Simulation summary

2H-SiC in P6_3mc, (10-10)-oriented surface, slab thickness 21.4 Å, H-passivated | DFT-LDA | conduction band minimum below the vacuum level: 2.73 eV
yttrium aluminum indium nitride (YAlInN3) in P3m1, (11-20)-oriented surface, film thickness 8.1 Å | DFT (PBE) | conduction band minimum below the vacuum level: 2.79 eV
gallium aluminum oxide (GaAlO3), (0001) thin film, t ≈ 9 Å, outermost Ga atoms replaced with Sc | BLYP | ionization potential (IP): 3.60 eV
Ni2In3 intermetallic in P-3m1, (10-10)-oriented surface, film thickness 3.8 Å | DFT (PBE) | avg. NN distance r_NN: 2.508 angstrom | slab thickness between the outermost nuclei: 2.897 angstrom | shortest interatomic distance: 2.405 angstrom
Co6Fe4NiPt intermetallic in Fmm2 | PW91 | average DOS within approximately ±0.4 eV of the Fermi level: 1.053 states/eV per atom | spin polarisation of the electronic states near the Fermi level: -55.52 % | maximum spin magnetic moment on a single atom: 2.628 Bohr magnetons
hexagonal close-packed Ni, (10-10)-oriented surface, film thickness 12.9 Å | DFT (PBE) | avg. NN distance r_NN: 2.453 angstrom | slab thickness between the outermost nuclei: 11.25 angstrom | shortest interatomic distance: 2.411 angstrom
Y2ScInN4 in I-4m2, Pb substituting for In, 1 in 4 | DFT (PBE) | unit cell dimension a: 4.799 angstrom | lattice constant c: 9.589 angstrom | average distance from the dopant site to its 6 nearest neighbors: 2.478 angstrom | atomic volume change ΔΩ/Ω_0: 1.546 %
cubic Mg2Ge, P incorporated on the Ge sublattice (P(Ge)), sublattice concentration 1/8 | DFT (PBEsol) | unit cell dimension a: 6.338 angstrom | average distance from the dopant site to its 8 nearest neighbors: 2.777 angstrom | atomic volume change ΔΩ/Ω_0: -1.081 %
WMo6 intermetallic in C2/m, (110)-oriented surface, film thickness 8.6 Å | DFT (PBEsol) | avg. NN distance r_NN: 2.588 angstrom | slab thickness between the outermost nuclei: 7.586 angstrom | shortest interatomic distance: 2.503 angstrom
IrCoAl2 intermetallic, (110) thin film, t ≈ 8 Å, outermost Al atoms replaced with Ag | PW91 | electron work function: 4.83 eV
ordered WSe1.25Te0.75 in P3m1 | MACE-MPA-0+D3(BJ) (machine-learned potential) | elastic constant C44: 14.54 GPa
scandium gallium aluminum nitride (ScGa2AlN4) in Cm | HSE06 hybrid DFT (remark: doubtful: it includes the strain energy of another functional's geometry) | enthalpy of mixing ΔH_mix from the C2/m end members Sc3AlN4 and Ga3AlN4: 5.192 meV atom⁻¹
WSTe in R3m, two-dimensional structure, layer count 1 | DFT (PBE) | theoretical band gap: 1.26 eV
B2 CoFe | AM05 (remark: doubtful: it includes the strain energy of another functional's geometry) | enthalpy of formation: 0.00 eV atom⁻¹
PbSnSeTe in R3m, (11-20)-oriented surface, film thickness 6.7 Å | DFT (PBE) | specific surface energy: 0.34 J/m^2
Mn3Sn in P63/mmc | DFT (PBE) | atomic volume: 13.9 Å³/atom; vs measured: volume 15.77 Å³/atom (diffraction)
WMo2S4Te2, two-dimensional structure | HSE06 hybrid DFT | theoretical band gap: 2.05 eV
titanium molybdenum carbide (TiMoC) in P3m1 | PET-OMAD-S (machine-learned potential) (remark: without LO-TO splitting) | maximum zone-center phonon frequency (no LO-TO splitting): 670 cm⁻¹
lutetium lanthanum boride (LuLaB8) in Pmc2_1 | SCAN (remark: doubtful: it includes the strain energy of another functional's geometry) | enthalpy of formation: -0.58 eV atom⁻¹
In3Al2P5 in R3m | DFT (PBE) | enthalpy of formation: -0.36 eV atom⁻¹
C16 Zr2Ni, (101)-oriented surface, film thickness 6.1 Å | r2SCAN meta-GGA (remark: doubtful: it includes the strain energy of another functional's geometry) | specific surface energy: 1.85 J/m^2
tantalum molybdenum sulfide (TaMo3S8) in Pmm2, P incorporated on the S sublattice (P(S)) (site 1 of 4), sublattice concentration 1/16 | rev-vdW-DF2 | average DOS within approximately ±0.4 eV of the Fermi level: 0.300 states/eV per atom
Sn2GeSSe5 in Cm, sheet, 3 layers | r2SCAN+D3(BJ) (remark: doubtful) | conduction band minimum below the vacuum level: 5.59 eV
Al4P2AsSb in R3m, Se incorporated on the Sb sublattice (Se(Sb)), sublattice concentration 1/4 | r2SCAN meta-GGA (remark: doubtful) | total spin moment m_s of the cell: 0.210 Bohr magnetons | maximum spin magnetic moment on a single atom: 0.015 Bohr magnetons
ordered Mg0.5Zn0.5O in R3m, (11-20)-oriented surface, film thickness 4.8 Å | DFT (PBEsol) | specific surface energy: 1.25 J/m^2
In6P3AsSb2 in P3m1 | DFT (PBE) | unit cell dimension a: 4.396 angstrom | lattice constant c: 21.64 angstrom
zinc titanium antimonide (ZnTiSb2) in R3m, two-dimensional structure, layer count 1 | PET-OMat-S+D3(BJ) (machine-learned potential) | enthalpy of formation: 0.16 eV atom⁻¹
stishovite (SiO2) in P42/mnm, (100) surface, 10.5 Å film | HSEsol | ionization potential (IP): 10.04 eV; vs measured: SiO2 (amorphous): ionisation energy 9.4 eV
Cu2MnSn intermetallic in Ama2, (100)-oriented surface, film thickness 6.4 Å | DFT (PBEsol) (remark: not the ground state) | total magnetic moment per atom: 0.89 μB/atom
ordered In0.5Ga0.5Se in P-3m1, two-dimensional structure, 3-layer-thick film | HSE06@PBE (remark: doubtful) | ionization potential (IP): 5.70 eV
cesium rubidium tin iodide (CsRbSnI6) in F-43m | DFT (PBEsol) (remark: doubtful) | G_VRH: 3.02 GPa | modulus of elasticity (Hill average): 8.34 GPa | Poisson's ratio (Voigt–Reuss–Hill average): 0.382
Cr3S4-type Co3Se4, (001)-oriented surface, film thickness 5.4 Å | DFT (PBE) | total magnetic moment per atom: 0.19 μB/atom